Calculated properties

Mn3Fe (space group P4/mmm) by r2SCAN -> shear modulus 78 GPa, Young's modulus 189 GPa
Bi8Ba21Br18 (space group Fm-3m) by r2SCAN -> shear modulus 10 GPa, Young's modulus 25 GPa
IrCaO4 (space group P2/c) by r2SCAN -> shear modulus 42 GPa, Young's modulus 112 GPa
Be2BO3F (space group R32) by r2SCAN -> shear modulus 56 GPa, Young's modulus 147 GPa
LaLi3As2 (space group P-3m1) by r²SCAN+rVV10 -> shear modulus 43 GPa, Young's modulus 103 GPa
stishovite (silicon(IV) oxide) (space group P42/mnm) by r2SCAN -> shear modulus 226 GPa, Young's modulus 546 GPa; vs measured: shear modulus = 220 GPa (stishovite), Young's modulus = 531 GPa (ultrasonic sound velocities)
1T-VS2 (space group P-3m1) by r²SCAN+D4 -> shear modulus 30 GPa, Young's modulus 72 GPa
TaHf5As3 (space group Pnnm) by r2SCAN -> shear modulus 77.7 GPa, Young's modulus 199 GPa
Ac2Ge3 (space group I-42d) by r2SCAN -> shear modulus 31 GPa, Young's modulus 80 GPa
CuPd4Ni4 (space group I4/mmm) by PBEsol -> shear modulus 74 GPa, Young's modulus 199 GPa
Fe7Nb4Si (space group P-3m1) by r²SCAN+rVV10 -> shear modulus 100 GPa, Young's modulus 254 GPa
SrGe4 (space group R-3m) by r²SCAN+rVV10 -> shear modulus 42 GPa, Young's modulus 103 GPa